{"compound": "monoclinic TaTi3Si4", "space_group": "Pm", "method": "PBEsol", "resistivity ρ at 300 K [micro-ohm cm]": 29.9}
{"compound": "hexagonal TaNb5N6", "space_group": "P-6m2", "method": "r2SCAN", "resistivity ρ at 300 K [micro-ohm cm]": 21.4}
{"compound": "orthorhombic nickel monoboride", "space_group": "Pnma", "method": "PBEsol", "resistivity ρ at 300 K [micro-ohm cm]": 14.9, "observed": "NiB (Cmcm): resistivity 50 μΩ cm (295 K)"}
{"compound": "orthorhombic ScZr2AgCu2Al3", "space_group": "Amm2", "method": "PBEsol", "resistivity ρ at 300 K [micro-ohm cm]": 65.0}